DFT (r2SCAN) gives a neutral vacancy on the Si sublattice (next to 4 Co and 6 Si) in Co3 Pd1 Si8 (space group Cmmm) (pure-element reservoirs, 24-atom supercell) a ΔE_f of 2.62 eV.
DFT (PBEsol) gives ordered W0.5Mo0.5Ge0.5Si1.5(110) surface (space group P4mm) (4.6 Å thick) a γ_surf of 2.22 J m-2.
r2SCAN+D3(BJ) gives a neutral vacancy on the Zn sublattice (site 3 of 4) in ordered Mg0.2Zn0.8Te (space group Cm) (pure-element reservoirs, 30-atom supercell) (remark: doubtful) a ΔE_f of 2.71 eV.
DFT (PBE) gives ordered Hf0.5Zr0.5Si2(010) surface (space group Amm2) (3.7 Å thick) an average nearest-neighbour interatomic distance of 2.465 Å, a height difference between the highest and lowest nuclei in the film of 4.724 Å and a closest atom–atom distance of 2.348 Å.
PBE+D3(BJ) predicts that an isolated sheet of Hf2 Se6 Zr1 (space group C2/m) (2 layers thick) has a cleavage energy E_cl of 0.45 J m-2.
EAM (force field) predicts that Fe1 Ni2 Pt1 (space group Pmmm) has a shear modulus (VRH average) of 56.68 GPa, an E_Hill of 154.5 GPa, a ν (Hill average) of 0.363, a longitudinal sound speed in the polycrystalline material of 4.457 km/s, a polycrystalline shear wave velocity of 2.068 km/s and a Debye characteristic temperature from elastic data of 306.9 K.
HSE06@PBE predicts that a N-on-O substitution (3-fold site) in O2 Zr1 (space group Pca2_1) (site fraction 1/16) has a theoretical ε(lowest unoccupied) − ε(highest occupied) of 2.618 eV and a cell spin magnetic moment of 1 μB.
DFT (PBEsol) predicts that Hf1 N1(10-10) surface (space group P6_3/mmc) (8.1 Å thick) has a γ_surf of 2.39 J m-2.
DFT (PBEsol) gives the (010) surface of Ta2WMoSi8 (space group Cmm2) (12.0 Å film) a γ_surf of 2.42 J m-2.
DFT (PBEsol) predicts that As2 Ga2 In4 P3 Sb1 (space group Cm) has a ΔH_f of -0.19 eV per atom.
Measurements on C1 Nb1 (Fm-3m) find a work function of 4.02 eV (298 K). RPBE predicts that C1 Nb1(0001) surface (space group P6_3/mmc) (4.4 Å thick) has a WF of 3.38 eV.
DFT (r2SCAN) predicts that anti-CdI2-type Ag2O has a density of states within about 0.4 eV of the Fermi energy of 0.541 states/eV per atom.
DFT (PBE) gives δ′-LiAl3(111) surface (space group Pm-3m) (11.6 Å thick) (remark: doubtful) a density of states within about 0.2 eV of the Fermi energy of 0.395 states/eV per atom.
DFT (PBE) predicts that Au3 Sc1 (space group P6_3/mmc) has a density of states within about 0.4 eV of the Fermi energy of 0.524 states/eV per atom.
r2SCAN+D3(BJ) predicts that the (010) surface of CdSbS2Br (space group C2/m) (3.9 Å film) has an E_vac − E_CBM of 3.63 eV.
DFT (PBEsol) gives a neutral Sb vacancy (next to 3 Cd and 1 Sn) in CdSnSb2 (space group P3m1) (36-atom cell) a density of states within about 0.4 eV of the Fermi energy of 0.259 states/eV per atom.
B3LYP gives Ga2 In1 N6 Sc2 Y1 (space group C2) a theoretical bandgap energy of 3.23 eV.
DFT (PBEsol) gives SrAlGeH (space group P3m1) a V/N of 18.8 Å³/atom.
PET-OMAD-S (machine-learned potential) predicts that As substituting for P (next to 2 Al and 2 Ga) in GaAl2P3 (space group Imm2) (1 in 15) has a substitution energy of 0.25 eV.
DFT (PBE) predicts that the (110) surface of NaLiSe (space group F-43m) (9.2 Å film) (remark: doubtful: the cells may differ in a second way, such as a distortion that only some of them made, so their differences needn't come from the stated change) has an E_vac − E_VBM of 4.42 eV.
DFT (PBE) predicts that a neutral Zr antisite on the Ni site in C16 Zr2Ni (space group I4/mcm) (Ni-rich case, periodic cell with 24 atoms) has a ΔE_f of 2.74 eV.
In experiments on unstrained SmMn2Si2 (tetragonal ThCr2Si2-type, I4/mmm), a = 3.973, c = 10.503 Å (300 K, powder XRD). DFT (PBEsol) gives SmMn2Si2 (space group I4/mmm) (under -3% of biaxial strain in the (001) plane (on the ordered crystal's own axes)) a unit-cell parameter a of 3.762 Å and a cell parameter along the c axis of 10.70 Å.
Experiment gives SiO2 (amorphous) an electron affinity of 0.9 eV (300 K, approximate). HSE06@PBE gives the (100) surface of SiO2 (space group I41/amd) (7.0 Å film) an E_vac − E_CBM of 2.21 eV.
MACE-MPA-0 (machine-learned potential) predicts that 2H-AlP(10-10) surface (10.0 Å thick) has a γ_surf of 0.78 J m-2.
DFT (r2SCAN) predicts that N6 Nb3 Ta2 Ti1 (space group P3m1) has a unit-cell parameter a of 2.941 Å and a cell parameter along the c axis of 17.09 Å.
DFT (PBE) predicts that C1 N1 Ta1 Ti1(11-20) surface (space group R3m) (6.1 Å thick) has a WF of 3.85 eV.
DFT (r2SCAN) predicts that an In-on-Cd substitution in ordered Mg0.75Cd0.25S (space group R3m) (biaxial ε_∥ = -1.5% on (111), doping level 1/4) (remark: doubtful: it includes the strain energy of another functional's geometry) has a substitution energy of 1.42 eV.
DFT (LDA) gives a S-on-N substitution in rock-salt TiN (space group Fm-3m) (site fraction 1/16) (remark: doubtful: it includes the strain energy of another functional's geometry) a substitution energy of 3.36 eV.
DFT (PBEsol) predicts that ordered Na0.5Li0.5BO2 (space group Pc) (remark: doubtful: the cell and its end members may not have kept one structure) has a ΔE_mix vs. P21/c LiBO2 and P21/c NaBO2 of 26.34 meV/atom.
DFT (r2SCAN) gives an isolated sheet of Bi2 Sb4 Se6 Te3 an E_vac − E_CBM of 4.70 eV.
Measurements on bulk Ag1 Cu1 S1 (room-temperature orthorhombic (beta), Cmc21) find a band gap of 0.9 eV (optical diffuse reflectance). LAK predicts that Ag1 Cu1 S1(010) surface (space group Cmcm) (6.8 Å thick) has a theoretical bandgap energy of 0.99 eV.
DFT (PBE) predicts that the (11-20) surface of CdSnP2 (space group R3m) (6.3 Å film) has a γ_surf of 0.51 J m-2.